Calculated properties

Rb6PdH2 in C2/m by r²SCAN+rVV10 => bulk elastic modulus 4 GPa
hexagonal trisodium phosphide in P6<sub>3</sub>/mmc by r²SCANh => cell volume per atom 23.0 Å³/atom [measured: volume = 23.32 Å³/atom (165 K, diffraction)]
cryptohalite (ammonium fluosilicate) by rev-vdW-DF2 => E<sub>f</sub> -1.65 eV per atom [measured: formation enthalpy = -629.7 kcal/mol, or -1.606 eV/atom (298 K)]
C<sub>3</sub>Y<sub>4</sub> in I-43d by DFT (r2SCAN) => E<sub>f</sub> -0.39 eV per atom
CaMgPd<sub>2</sub> in Fm-3m by DFT (r2SCAN) => net magnetization 0.00 Bohr magnetons per atom
HgIn2Te4 in P-42m, temperature: 600, bands: hse06, carriers: holes, doping: 19 by strained cells' stresses (r²SCAN+rVV10) => longitudinal elastic modulus (AMSET input) 51 GPa
GaP<sub>2</sub>Tl in I-42d by hybrid DFT (HSE06) => E<sub>f</sub> -0.17 eV per atom
Ge<sub>2</sub>K<sub>2</sub>O<sub>3</sub> in R-3m, carriers: both by PBEsol, with HSE06's band energies => acoustic-mode share of the resistance to electron transport, to the nearest 5 percent 0.00 %, conduction-band density-of-states mass from the HSE06 band structure 0.48 m_e, mobility of holes along the most favourable axis, computed using full matrix elements 160 cm² V⁻¹ s⁻¹, hole mobility perpendicular to the c axis in a tetragonal, trigonal or hexagonal crystal 160 cm² V⁻¹ s⁻¹, hole mobility parallel to the c axis of a uniaxial crystal 120 cm² V⁻¹ s⁻¹, product of the hole mobility and the 3/2 power of the relative DOS effective mass 22 cm² V⁻¹ s⁻¹
GeLiNaP<sub>2</sub> in P2/m by DFT (r2SCAN) => E<sub>f</sub> -0.44 eV per atom
Cl<sub>4</sub>CuPt in Pbam by hybrid DFT (HSE06) => calculated minimum direct band gap 2.34 eV
B<sub>2</sub>SiTi<sub>4</sub>V in I4/mcm by DFT (r2SCAN) => E<sub>f</sub> -0.71 eV per atom
KNbTe2 in R3m by r²SCAN+rVV10 => cell volume per atom 27.9 Å³/atom
HfZrNbAl in Amm2 by DFT (r2SCAN) => net magnetization 0.00 Bohr magnetons per atom
CdAs<sub>2</sub>O<sub>6</sub> (cadmium metaarsenate) in P-31m, temperature: 300 by Boltzmann equation in PET-MAD, on a structure that the potential relaxed and DFT didn't => Tr(κ<sub>L</sub>)/3 at 300 K (BTE, ML interatomic potential) 12.06 W/(m·K), highest principal lattice thermal conductivity at 300 K from the Peierls–Boltzmann equation with a machine-learned force field 14.50 W/(m·K), lowest principal lattice thermal conductivity (LTC) at 300 K from a phonon BTE calculation with a machine learning potential (MLP) 7.19 W/(m·K), highest-to-lowest directional ratio of lattice thermal conductivity κ<sub>l</sub> at 300 K obtained by solving the BTE with a machine learning potential (MLP) 2.02, mean lattice contribution to the thermal conductivity at 300 K with all elements monoisotopic (Boltzmann equation, machine-learnt potential) 12.25 W/(m·K), average phonon linewidth as a percentage of frequency at 300 K from a BTE calculation with a machine learning potential (MLP) 0.95 %
willemite-II Si3N4 in I-43d by hybrid DFT (HSE06) => HSE06 minimum same-k energy spacing from the lowest conduction band to the next near the conduction band minimum (up to 5 eV) 0.03 eV, HSE06-calculated limited DOS effective mass of electrons 2.67 m_e
BaF<sub>4</sub>Pd in I4/mcm by r²SCAN+rVV10 => cell volume per atom 17.1 Å³/atom